Computed values

According to SevenNet-0 (machine-learned potential), HfZrHgIn [I4/mmm] (at 15 GPa) (remark: without LO-TO splitting) has a highest optical phonon frequency at Γ of 193 cm^-1.

At the DFT (r2SCAN) level, MgAs2 (magnesium arsenide) [No. 98] (under 1 GPa) shows a volume per atom of 24 Å³/atom.

According to DFT-PBEsol, B2 YIr [No. 221] has a lattice parameter a of 3.384 angstrom, a theoretical density of 12.05 g/cm³, a mean nearest-neighbour distance of 2.930 angstrom and an average distance from Ir to its 8 nearest neighbors of 2.930 angstrom. Experimentally, it has a = 3.4 Å (diffraction).

At the DFT-PBEsol level, SnGe2SiS8 [P-4] (remark: without LO-TO splitting) shows a highest optical phonon frequency at Γ of 528 cm^-1.